Simulation summary

Zn₂Mg₃Se₂Te₃ (R3m) by PET-OMat-S (machine-learned potential) => bulk modulus K 40 GPa
bcc molybdenum, -0.8% (111) biaxial strain by revTPSS => DOS within ~0.2 eV of EF 0.598 states/eV per atom, avg. Fermi velocity vF 8.139 10⁵ m/s, direction-averaged Drude plasma frequency 8.746 eV, basal-plane Drude plasma energy ħω_p 8.749 eV, intraband plasma frequency ωp (E ∥ c) 8.739 eV, ρ0λ averaged over transport directions 5.981 10⁻¹⁶ Ω m²; vs observed: Mo (Im-3m): product of resistivity and mean free path 6.2 10⁻¹⁶ Ω m² (film, 295 K, by Fuchs' model, Fuchs-Sondheimer fit of resistivity against thickness); unstrained Mo (Im-3m): plasma energy 7.2 eV (295 K, Drude fit)
CaBeSi2N4 (I-4) by DFT (PBEsol) => orientationally averaged effective hole mass (harmonic average) 3.881 mₑ, isotropic shear modulus μ (Hill approximation) 65.84 GPa, Young's modulus (Voigt–Reuss–Hill average) 173.5 GPa, C11 320.0 GPa, C12 100.6 GPa
AuLa₂O₂ (I4/mmm) by optB88-vdW => computed band gap 0.00 eV
SnMg₂SiN₄ (I4̄2m), 8 GPa by r2SCAN+D3(BJ) => mean atomic volume 11.4 Å^3/atom
SnInAg (P4₂/mmc) by DFT-LDA => DOS within ~0.2 eV of EF 0.355 states/eV per atom
ReMo₂S₅Te (Cm) by rVV10 => ΔEf -0.65 eV atom⁻¹
1T-HfS2 (P-3m1), -0.75% uniaxial strain along [11-20] by HSE06+D3(BJ) => computed minimum direct band gap 2.760 eV
YBa₃ (P6̄m2) by HISS => softest optical mode frequency at q = 0 (negative if unstable) 18.86 cm^-1
HfSnSi₂O₈ (C2/m) by r2SCAN+rVV10 => ΔEf -2.75 eV atom⁻¹
AlIn₂Sc₂N₅ (R3̄m), 4.5 GPa by SOGGA => computed minimum direct band gap 1.871 eV
ordered Ge₀.₂Si₀.₈C (I4̄m2) by BLYP (remark: doubtful: it includes the strain energy of another functional's geometry) => ΔEf -0.14 eV atom⁻¹
Al₂InP₂As (I4̄m2), (110) in-plane biaxial strain of -4.5%, no out-of-plane cell relaxation by GW (G₀W₀@r2SCAN) => computed minimum direct band gap 2.315 eV
ordered InSb₀.₂₅P₀.₇₅ (Cm) by DFT (PBEsol) => longitudinal wave velocity of the polycrystalline aggregate 4.301 km s⁻¹, transverse acoustic velocity vT in polycrystalline form 2.312 km s⁻¹, Debye characteristic temperature from elastic data 254.6 K
Cr₇Nb (I4/mmm) by DFT (PBEsol) => C33 469.5 GPa, C44 82.30 GPa, Poisson's ratio from the Hill-averaged bulk and shear moduli 0.317, longitudinal wave velocity of the polycrystalline aggregate 7.141 km s⁻¹, transverse acoustic velocity vT in polycrystalline form 3.699 km s⁻¹, Debye characteristic temperature from elastic data 539.0 K
AlWTa₂ (P4/mmm) by PET-OMAD-S (machine-learned potential) (remark: without LO-TO splitting) => highest Γ-point phonon frequency 308 cm^-1
Fe3GaSi2 (P6/mmm), -1.6% biaxial strain in the (0001) plane by PET-OMat-S (machine-learned potential) => largest normal-mode wavenumber at the simulation cell's Brillouin-zone center 459.8 cm^-1, strain energy 10.44 meV/atom, avg. in-plane stress (+ = tension) -7.871 GPa
AuSr₂ (Pnnm) by PET-MAD-S 1.6 (machine-learned potential) => bulk modulus K 22 GPa
CdMgSi₂P₄ (I4̄) by DFT (PBEsol) => orientationally averaged effective hole mass (harmonic average) 0.346 mₑ, isotropic shear modulus μ (Hill approximation) 36.34 GPa, Young's modulus (Voigt–Reuss–Hill average) 94.63 GPa, C11 121.3 GPa, C12 59.14 GPa
ScNbRu4 (F-43m), on the lattice of ScNbCo4 by r2SCAN meta-GGA (remark: without LO-TO splitting) => highest Γ-point phonon frequency 475 cm^-1
SnHf₂GeO₈ (Cmmm) by vdW-DF3-opt2 => computed minimum direct band gap 1.854 eV
2H-WS2 (P63/mmc) by HISS+SOC => computed minimum direct band gap 2.093 eV; vs observed: smallest direct gap 1.97 eV (spectroscopic ellipsometry)
BiNiSc₂ (Amm2) by HSE06 hybrid DFT => mean atomic volume 21.0 Å^3/atom
Ba3SrTaNbS9 (P3m1) by r2SCAN meta-GGA => mean atomic volume 27.4 Å^3/atom